Task: estimate the DFT (r2SCAN) result for the Sr₂SbBr(101) surface [I4₁/amd, tetragonal] (11.6 Å film).
Answer: electron affinity 1.4 eV

Task: estimate the DFT (r2SCAN) result for the IrNaS₂(101̄0) surface [P3̄m1, trigonal] (9.4 Å film).
Answer: electron affinity 4.5 eV

Q: What does GAM give for the (11-20) surface of CsHgTlCl6 [P312] (3.4 Å film)?
A: The electron affinity is 4.2 eV.

In experiments on WS2 (R3m), the electron affinity is 3.62 eV (film, 1 layer, inverse photoemission with UPS).
Q: What does DFT-LDA give for a two-dimensional (2D) nanosheet of tungstenite (tungsten(IV) sulfide) [P6₃/mmc, hexagonal] (1 layer)?
A: The electron affinity is 3.8 eV.

Q: What does DFT (r2SCAN) give for the (100) surface of CsRbSb2S4 [C2] (15.8 Å film)?
A: The electron affinity is 2.2 eV.

Q: What does DFT-LDA give for the La₂MgO₄(110) surface [Cmce, orthorhombic] (12.5 Å film)?
A: The electron affinity is 1.8 eV.

Q: What does BEEF-vdW give for the Ga₅P₃As₂(010) surface [Cm, monoclinic] (7.8 Å film)?
A: The electron affinity is 4.2 eV.

Task: estimate the hybrid DFT (HSE06) result for the (001) surface of K2CdSnS4 [I-42m] (13.4 Å film).
Answer: electron affinity 5.3 eV

Task: estimate the DFT-LDA result for the (001) surface of InHBr [C2/m] (17.9 Å film).
Answer: electron affinity 3.3 eV

Q: What does DFT (r2SCAN) give for the Zn₂CdS₃(101̄0) surface [P31m, trigonal] (5.8 Å film)?
A: The electron affinity is 3.5 eV.

Q: What does HSE06+D3 give for a two-dimensional (2D) nanosheet of TiHfS₂Se₂ [C2/m, monoclinic] (2 layers)?
A: The electron affinity is 5.3 eV.

Task: estimate the sX-LDA result for a two-dimensional (2D) nanosheet of In₂TeS (remark: doubtful).
Answer: electron affinity 4.9 eV

Task: estimate the DFT (r2SCAN) result for the RhAsP(100) surface [P2₁/c, monoclinic] (10.9 Å film).
Answer: electron affinity 5.1 eV

Task: estimate the hybrid DFT (HSE06) result for the scandium orthoaluminate perovskite(100) surface (10.4 Å film).
Answer: electron affinity 2.6 eV

Experimentally, SrTiO3 (Pm-3m) has an electron affinity of 3.9 eV.
Q: What does DFT (PBEsol) give for the (010) surface of strontium titanium oxide (SrTiO₃) [P2₁/m, monoclinic] (3.8 Å film)?
A: The electron affinity is 1.6 eV.

Experimentally, ZnO (hexagonal, P63mc) has an electron affinity of 4.57 eV.
Task: estimate the r2SCAN+D3(BJ) result for the (001) surface of zinc monoxide (ZnO) [Pnma, orthorhombic] (13.0 Å film).
Answer: electron affinity 4.1 eV

Q: What does HSE12 give for the AlIn₂As₃(100) surface [C2, monoclinic] (12.6 Å film)?
A: The electron affinity is 3.8 eV.

Task: estimate the DFT (r2SCAN) result for the HgCaSrP₂(110) surface [Cmc2₁, orthorhombic] (12.3 Å film).
Answer: electron affinity 2.1 eV

Q: What does DFT-LDA give for the Sn₂Ge₃SeTe₄(112̄0) surface [R3m, rhombohedral] (8.7 Å film)?
A: The electron affinity is 4.3 eV.

Task: estimate the GAM result for a slab model of the (112̄0) surface of Rb₃HCl₂ (about 9 Å thick ({110} on the underlying cubic axes), with Cs for the outermost Rb).
Answer: electron affinity 1.0 eV

Q: What does DFT (r2SCAN) give for a neutral Se monovacancy in a sheet of Bi₂S₂Se (35-atom cell)?
A: The electron affinity is 4.9 eV.

Q: What does hybrid DFT (HSE06) give for the Hg₃CdTe₄(112̄0) surface [R3m, rhombohedral] (4.6 Å film)?
A: The electron affinity is 3.4 eV.

Task: estimate the DFT-LDA result for a two-dimensional (2D) nanosheet of SnPbSe₂ (remark: doubtful).
Answer: electron affinity 5.2 eV

Task: estimate the hybrid DFT (HSE06) result for the Ga₃In₂N₃As₂(010) surface [Cm, monoclinic] (3.6 Å film).
Answer: electron affinity 3.3 eV

Q: What does MGGAC give for the (001) surface of barium tellurate (BaTeO₄) [P2₁/c, monoclinic] (6.8 Å film)?
A: The electron affinity is 2.1 eV.

Task: estimate the HISS+SOC result for the TiCsO₆I(112̄0) surface [P312, trigonal] (5.2 Å film).
Answer: electron affinity 3.6 eV

Q: What does DFT (r2SCAN) give for the Ag₂MgGeO₄(100) surface [I4̄, tetragonal] (12.5 Å film)?
A: The electron affinity is 5.4 eV.

Q: What does DFT (PBEsol) give for the (10-10) surface of KYTe2 [R-3m] (7.7 Å film)?
A: The electron affinity is 4.1 eV.

Q: What does r2SCAN+D3(BJ) give for the ZnGePAs(010) surface [Cc, monoclinic] (15.7 Å film)?
A: The electron affinity is 4.6 eV.

Task: estimate the r2SCAN+D3(BJ)-ATM result for the ZnSeF(100) surface [C2, monoclinic] (6.8 Å film).
Answer: electron affinity 5.1 eV

Q: What does GAM give for the (100) surface of In2PAs [Pca21] (10.9 Å film)?
A: The electron affinity is 4.3 eV.

Q: What does r2SCAN-L give for a two-dimensional (2D) nanosheet of WSeTe [Pmmn, orthorhombic] (1 layer)?
A: The electron affinity is 3.6 eV.